Simulation summary

Task: estimate the PBE result for Na4AuPbSb (R3m).
Answer: E_f -0.33 eV atom⁻¹

Q: What does r2SCAN give for Ac2PI (R-3m, rhombohedral)?
A: The E_f is -1.56 eV atom⁻¹.

Task: estimate the r²SCAN, averaged at 300 K result for cubic SrTiO3.
Answer: mean hole effective mass mh* 1.84 mₑ

Task: estimate the r²SCAN, for the best-conducting or the mean polarisation result for Nb2Pd intermetallic (I4/mmm, tetragonal).
Answer: ħω_p of the lowest plasmon (most conductive polarisation or polarisation average) 10.69 eV

Task: estimate the r2SCAN result for Li3ClF2 (I4/mmm, tetragonal).
Answer: density 2.29 g/cm³, energy above the convex hull of competing phases 38 meV atom⁻¹ and E_coh 4.06 eV atom⁻¹

Q: What does HSE06 give for SnSO4 (Pnma, orthorhombic)?
A: The theoretical bandgap energy is 4.94 eV.

Q: What does r²SCAN+rVV10 give for hafnium cadmium boride (Hf3Cd2B4) (P-3m1, trigonal)?
A: The density is 10.91 g/cm³, the energy above the convex hull of competing phases is 12 meV atom⁻¹, the E_coh is 6.07 eV atom⁻¹ and the DOS(EF) is 0.22 per eV per atom.

Task: estimate the r2SCAN result for PbS (Cmcm) (remark: without LO-TO splitting).
Answer: highest phonon wavenumber at q = 0 (without LO–TO splitting) 216 cm-1
In experiments on PbS (Fm-3m), the highest zone-centre phonon is 65.04 cm⁻¹ (300 K, zone-centre TO phonon).